DFT results

Crystal & Space group & Theory & Atomic volume [A^3/atom] & experiment \\
\hline
Fe2O(PO4) & I41md & PBE0 & 11.2 & Fe2O(PO4) (I41/amd): volume 11.13 Å³/atom (17 K, diffraction) \\
NiZnGe & #139 & r2SCAN & 14.7 & - \\
Y$_2$MnTe$_4$ & #227 & PBE & 34.4 & - \\
cotunnite-type strontium chloride & #62 & PBE & 26.8 & SrCl2 (Fm-3m): volume 28.30 Å³/atom (diffraction) \\
Rh$_4$Pt$_4$Sb & #65 & r2SCAN & 16.0 & - \\
lanthanum metaborate & #4 & PBE & 9.1 & LaB3O6 (C2/c): volume 10.60 Å³/atom (diffraction) \\
TiSi$_2$O$_6$ & #43 & r2SCAN & 17.0 & - \\
USnTe4 & Imm2 & r²SCAN+rVV10 & 33.6 & - \\